formula, symmetry, case, theory, remark, result, expt.
VTa4MoC6, P-3m1, -, PET-OMAD-S (machine-learned potential), -, single-crystal elastic constant C44 207.5 GPa; ν (Hill average) 0.276; longitudinal sound velocity v_l (polycrystalline) 6.439 km s⁻¹; polycrystalline transverse sound velocity 3.579 km s⁻¹; Debye temperature from elastic constants 542.7 K, -
MgZn3Se2STe, Cm, -, PET-MAD-S 1.6 (machine-learned potential), without LO-TO splitting, maximum zone-center phonon frequency (no LO-TO splitting) 331 cm⁻¹, -
Ag3Al, Cmmm, -, HSE06, without LO-TO splitting, maximum zone-center phonon frequency (no LO-TO splitting) 203 cm⁻¹, -
Ag2GaAlO4, I-4, -, r²SCAN, -, electron effective mass 0.30 m_e, -
CuAgGaAlO4, I-4, -, SevenNet-0 (machine-learned potential), -, atomic volume 12.6 Å³ per atom, -
Cu2MnSiSe2Te2, Fmm2, -, HISS, -, electron effective mass 0.18 m_e, -
Ni6SiSb, P4/mmm, -, HSE06, -, calculated band gap E_g 0.00 eV, -
WAlO4, C2/m, -, HSE06, doubtful: it includes the strain energy of another functional's geometry, formation energy from the elements -2.54 eV/atom, -
LaYBi2, R-3m, -, HSE06, -, density of states N(E) averaged over approximately E_F ± 0.2 eV 0.098 states/eV per atom; Voigt–Reuss–Hill shear modulus 32.01 GPa; Hill Young's modulus E_H 80.35 GPa; single-crystal elastic constant C11 95.53 GPa; single-crystal elastic constant C12 28.55 GPa; single-crystal elastic constant C13 40.23 GPa, -
MgHgSe2, I-42d, +2% uniaxial strain along [001], r²SCAN, -, atomic volume 27.9 Å³ per atom, -
La4Au2Zn3Ag3, Fmm2, -, GGA-PBEsol, -, density of states N(E) averaged over approximately E_F ± 0.4 eV 0.721 states/eV per atom, -
Mg2ZnHgS4, P-42m, -, HSE06, -, atomic volume 22.7 Å³ per atom, -
Mg5S4Te, I-4, -, HSE06, -, calculated band gap E_g 3.84 eV, -
BaPbBO3Br, P3, -, LDA, doubtful: the cell and its end members may not have kept one structure, alloy formation enthalpy from the P321 parent compounds Pb2BO3Br and Ba2BO3Br -34.78 meV per atom, -
Cr3Si-type Nb3Pt, -, -, LAK, -, atomic volume 17.9 Å³ per atom, volume = 17.13 Å³/atom (diffraction)
SrCuPb, I4_1md, -, MS0, -, atomic volume 27.6 Å³ per atom, -
In2PAs, P3m1, +2.4% biaxial strain in the (0001) plane, r²SCAN, -, unit-cell parameter a 4.341 Å; lattice parameter c 13.76 Å; ρ 4.963 g/cm^3; ⟨d_NN⟩ 2.610 Å; d_min(P–first shell) 2.574 Å; maximum distance from P to its first-shell neighbors 2.624 Å, -
SrMgAl3, I-4m2, -, LDA, -, atomic volume 22.4 Å³ per atom, -
TaRu2Al3, P4mm, -, MACE-MPA-0 (machine-learned potential), without LO-TO splitting, maximum zone-center phonon frequency (no LO-TO splitting) 381 cm⁻¹, -
W2Si3C5, R3m, -, PET-OMAD-S (machine-learned potential), -, atomic volume 11.2 Å³ per atom, -
ScBiO4, C2/c, -, HSE06, without LO-TO splitting, maximum zone-center phonon frequency (no LO-TO splitting) 677 cm⁻¹, -
SnGe3, P-4m2, +3.38% shear strain between [110] and [001], r2SCAN-L, -, density of states N(E) averaged over approximately E_F ± 0.2 eV 0.044 states/eV per atom, -
L12 FePd3, Pm-3m, -, GGA-PBEsol, -, density of states N(E) averaged over approximately E_F ± 0.4 eV 1.023 states/eV per atom; spin polarisation near the Fermi level -50.47 %; highest Γ-point phonon frequency of the simulation cell 264.8 cm⁻¹; maximum site-projected spin moment 3.318 μB, "ordered moment = 2.73 μB (AuCu3 type, for Fe, literature value, atomic order possibly incomplete)"
zinc-blende ZnSe, F-43m, +3% uniaxial strain along [110], HSEsol, -, calculated band gap E_g 2.15 eV, unstrained ZnSe (F-43m): band gap = 2.6 eV (300 K)
InAl3P2Sb2, C2, -, GGA-PBEsol, -, bulk modulus B 65 GPa, -
Sc3Al3P2O6, C2/m, -, GGA-PBEsol, -, atomic volume 12.6 Å³ per atom, -
BaCu2TiO3Se, P1, -, r2SCAN+D3(BJ)-ATM, -, electron effective mass 1.79 m_e, -
Pt4S2SeOTe4, Cm, -, GGA-PBEsol, doubtful: it includes the strain energy of another functional's geometry, formation energy from the elements -0.28 eV/atom, -
Ge3C, P6_3mc, -, HSE06, -, atomic volume 17.1 Å³ per atom, -
Ti2AgCu, P4mm, on the lattice of Hf2AgCu, MS-PBEl, -, density of states N(E) averaged over approximately E_F ± 0.2 eV 0.678 states/eV per atom; Fermi velocity averaged over the Fermi surface 3.259 10⁵ m/s, -
KYO2, P6_3/mmc, -, HSE06, -, atomic volume 16.0 Å³ per atom, -
Zn2Ge2P3Sb, C2, -, r²SCAN, -, lowest optical phonon frequency at Γ (imaginary shown as negative) 82.40 cm⁻¹, -